Within DFT (PBE), tantalum niobium vanadium oxide (TaNbV2O10) (Pm, No. 6) is found to have a theoretical lowest direct bandgap of 1.864 eV. ZrFe6Si6 (Cmmm) (+2.25% uniaxial strain along [1-100], other dimensions held) was studied in DFT (PBE) (remark: doubtful), where its ⟨dNN⟩ equals 2.432 angstrom, its shortest Fe–neighbor distance in the first coordination shell equals 2.407 angstrom and its longest Fe bond length in the first coordination shell equals 2.598 angstrom. Within DFT (r2SCAN), MoN (P63/mmc) (+4.5% shear strain between [11-20] and [1-100]) is found to have a N(E) within ~0.2 eV of EF of 0.369 states/eV per atom. ZnSn3Te4 (Pm-3m) was studied in SevenNet-0 (machine-learned potential), where its Voigt–Reuss–Hill shear modulus equals 16.08 GPa, its Hill-averaged Young's modulus equals 42.18 GPa, its C11 equals 90.59 GPa, its C12 equals 10.59 GPa, its C44 equals 7.79 GPa and its polycrystalline Poisson's ratio ν (Hill average) equals 0.311. WMoS2Se2 (P3m1, No. 156) ((0001) biaxial strain, ε = -0.5%) was studied in optB88-vdW, where its directionally averaged hole effective mass (harmonic mean) equals 0.788 m_0. La2ZrCo10Ni6 (R3m) was studied in DFT (PBE), where its largest local spin magnetic moment μ_spin equals 1.450 Bohr magnetons. Within PBE+U, K2Co2Si2O7 (P-31m, No. 162) is found to have a formation enthalpy of -2.25 eV per atom. SnWSe4 (P2/m) was studied in DFT (r2SCAN), where its N(E) within ~0.2 eV of EF equals 0.319 states/eV per atom. Within PET-OMat-S (machine-learned potential), YInAlN3 (I4mm) is found to have a lowest optical phonon frequency at Γ (imaginary shown as negative) of -276.0 cm^-1. Mg3Se2S (Imm2) was studied in DFT (PBE) (remark: without LO-TO splitting), where its ω_max(Γ) equals 320 cm^-1. YNiAl (P-62m) was studied in DFT (PBE), where its N(E) within ~0.2 eV of EF equals 0.756 states/eV per atom. Pd3Au3Sn2 intermetallic (Pmm2, No. 25) ((001) biaxial strain, ε = -1.6%) was studied in PET-OMat-S (machine-learned potential), where its strain energy equals 2.744 meV per atom and its mean biaxial stress (tension positive) equals -1.567 GPa. Within MACE-MPA-0 (machine-learned potential), K3LiO2 (Pn-3m) (remark: without LO-TO splitting) is found to have an ω_max(Γ) of 318 cm^-1. Within revPBE, Cd3B2Pb3C2 (P-6m2, No. 187) (at 4 GPa) is found to have a N(E) within ~0.2 eV of EF of 0.373 states/eV per atom. Within rev-vdW-DF2, tin bromide (SnBr2) (Pnma, No. 62) is found to have a mass per unit volume of 5.061 g/cc, a ⟨dNN⟩ of 2.875 angstrom, a unit-cell parameter a of 8.215 angstrom, a cell parameter along the b axis of 4.544 angstrom, a cell length c of 9.794 angstrom and an average distance from the Br site to its first coordination shell of 3.003 angstrom. Experimentally, SnBr2 (Pnma) has a density of 4.92 g/cm³ and a = 8.394, b = 4.237, c = 10.525 Å (X-ray powder diffraction, on the paper's own axes). Within DFT (PBEsol), indium aluminum antimonide (InAl2Sb3) (P3m1, No. 156) is found to have a theoretical lowest direct bandgap of 0.439 eV.